Compound & Space group & System & Functional & Remark & Result & experiment \\
\hline
Co8NiPd & P4/m, no. 83 & double counting: fixed, bands: pbesol, kelvin: 600 & PBEsol+DMFT at 600 K with a fixed double counting, paramagnetic & - & paramagnet's gap by DMFT 0.0 eV; mass enhancement by DMFT 3.82; electronic heat capacity coefficient γ by DMFT, per formula unit 397.0 mJ/(mol K²); paramagnet's largest lasting local moment along one axis by DMFT 1.26 μB; largest instantaneous local moment along one axis by DMFT 1.76 μB & - \\
Y2Fe2O5F2 & I4_1/amd, no. 141 & - & r²SCAN & - & net moment 0.00 μB/atom & - \\
wurtzite MgSe & P63mc & - & r²SCAN+rVV10 & - & shear modulus 17 GPa; Young's modulus 45 GPa & - \\
MnCu4C2S2 & P1, no. 1 & - & r²SCAN+rVV10 & - & energy of formation -0.25 eV/atom & - \\
Li3WO4(OH) & P-1, no. 2 & - & r²SCAN & - & bulk modulus 65 GPa & - \\
BaI2 & Fm-3m, no. 225 & - & the RPA on formation and cohesion (on r²SCAN's orbitals) & - & formation energy by the RPA -2.09 eV per atom; cohesive energy by the RPA 3.47 eV per atom & BaI2 (Pnma): formation enthalpy = -605.5 kJ/mol, or -2.092 eV/atom (298.15 K, solution calorimetry), cohesive energy = 237 kcal/mol \\
B5C2 & Cc & - & HSE06 & - & computed least direct gap 3.85 eV & - \\
MnPd4Ag & P4/mmm & u: 5.1, double counting: fixed, bands: r2scan, kelvin: 600 & r²SCAN+DMFT at 600 K with U = 5.1 eV and a fixed double counting & - & magnetic ions' share of the states at the poorer edge of the gap by DMFT, taken as 0 if there is no gap or a wide band sets it 0.00 % & - \\
Ni3Ga2Ge & P2_12_12_1, no. 19 & - & r²SCAN & - & volume 12.3 Å³/atom & - \\
InAl(OH)2F4 & Imma, no. 74 & - & HSE06 & - & computed band gap 5.74 eV & - \\
CaPb3Se4 & Pm-3m & (310) surface & r²SCAN+rVV10 & - & surface energy 0.49 J/m2 & - \\
In2Sn2O5 & P2/c, no. 13 & - & r²SCAN+rVV10 & - & volume 16.3 Å³/atom & - \\
HfInPo & P4/nmm & - & r²SCAN+rVV10 & - & volume 24.8 Å³/atom & - \\
Al2VSi2O8 & P-3 & - & r²SCAN+U & - & largest atomic moment 2.38 μB; magnetisation 0.00 T; lead of parallel spins over the best other order -1 meV per magnetic atom & - \\
ordered Cs0.75Li0.25Ge & Pnma, no. 62 & - & r²SCAN & - & volume 35.5 Å³/atom & - \\
MgMnScO4 & R3m & - & r²SCAN & the magnetic order is undecided & largest atomic moment 3.09 μB; magnetisation 0.00 T & - \\
Li3MgNiZn3P4 & P-43m, no. 215 & double counting: fixed, kelvin: 600 & PBEsol+DMFT at 600 K with a fixed double counting, paramagnetic & - & paramagnet's gap by DMFT 0.5 eV; paramagnet's largest lasting local moment along one axis by DMFT 0.80 μB; largest instantaneous local moment along one axis by DMFT 1.03 μB & - \\
Co3MnO8(010) surface & Cmmm, no. 65 & - & r²SCAN & - & work function 7.15 eV & - \\
FeCo4SiB2(111) surface & I4/mcm, no. 140 & - & r²SCAN & - & surface energy 2.33 J/m2 & - \\
Bi2Co2O5 & I-4, no. 82 & - & r²SCAN+U+rVV10 & - & largest atomic moment 2.41 μB; magnetisation 0.00 T; lead of parallel spins over the best other order -47 meV per magnetic atom & - \\
Zn2OTe & Cm, no. 8 & - & r²SCAN+rVV10 & - & density 5.43 g/cm³; energy above competing phases 162 meV/atom; cohesive energy 3.12 eV/atom & - \\
NiSc2SbO6 & P-1, no. 2 & - & r²SCAN+U+rVV10 & - & volume 12.3 Å³/atom & - \\
Ti2TaC & P21/m & - & r²SCAN & - & volume 14.6 Å³/atom & - \\
PtSe & R-3m, no. 166 & - & a Pourbaix diagram (r²SCAN, with tabulated energies of ions and oxides) & - & share of its atoms other than O and H that dissolve or leave as gas at pH 1 and 0.8 V 50 %; volume of the solids with oxygen that it turns into at pH 1 and 0.8 V, over its own 0.0; driving force to decompose in water at pH 1 and 0.8 V 0.16 eV per atom & - \\
Lu2B4O9 & C2 & - & r²SCAN & - & volume 13.8 Å³/atom & - \\
ScZr3N5 & C2/m, no. 12 & - & r²SCAN & - & density 5.46 g/cm³; energy above competing phases 24 meV/atom; cohesive energy 6.87 eV/atom & - \\
AlZr2Se6 & P-1 & - & r²SCAN+rVV10 & - & energy of formation -1.30 eV/atom & - \\
Pt2TiGe & Pnma, no. 62 & - & r²SCAN & - & volume 16.0 Å³/atom & - \\
BiTi2O6 & P2_12_12, no. 18 & - & r²SCAN+rVV10 & - & net moment 0.00 μB/atom & - \\
Y2FeMoO6 & P2_1/c, no. 14 & - & r²SCAN+U & - & volume 11.9 Å³/atom & - \\
Mo7B2 & P-4m2, no. 115 & - & r²SCAN & - & density 9.65 g/cm³; energy above competing phases 4 meV/atom; cohesive energy 5.98 eV/atom; states at Fermi level 0.46 per eV per atom & - \\
Cu3FeRh4O9 & P1, no. 1 & - & r²SCAN+U & the magnetic order is undecided & largest atomic moment 3.74 μB; magnetisation 0.29 T; lead of parallel spins over the best other order 0.0 meV per magnetic atom & - \\